DFT results

Pb2HfSnO6 [P4/mmm, no. 123] / revPBE / theoretical smallest direct gap 2.552 eV
WMoN2 [P6_3/mmc, no. 194] / SCAN (remark: doubtful: it includes the strain energy of another functional's geometry) / energy relative to the P3m1 order with 12% unlike pairs -50.44 meV/atom
MnO2 [I4_1/amd, no. 141] / PET-OMat-S (machine-learned potential) (remark: not the ground state) / volume 10.9 Å³ per atom; vs observed: MnO2 (P42/mnm): volume = 9.25 Å³/atom (diffraction)
TaNbSi2 [R-3m, no. 166] / DFT-PBEsol / density of states at the Fermi level 0.619 states/eV per atom / mean Fermi velocity 5.594 10⁵ m/s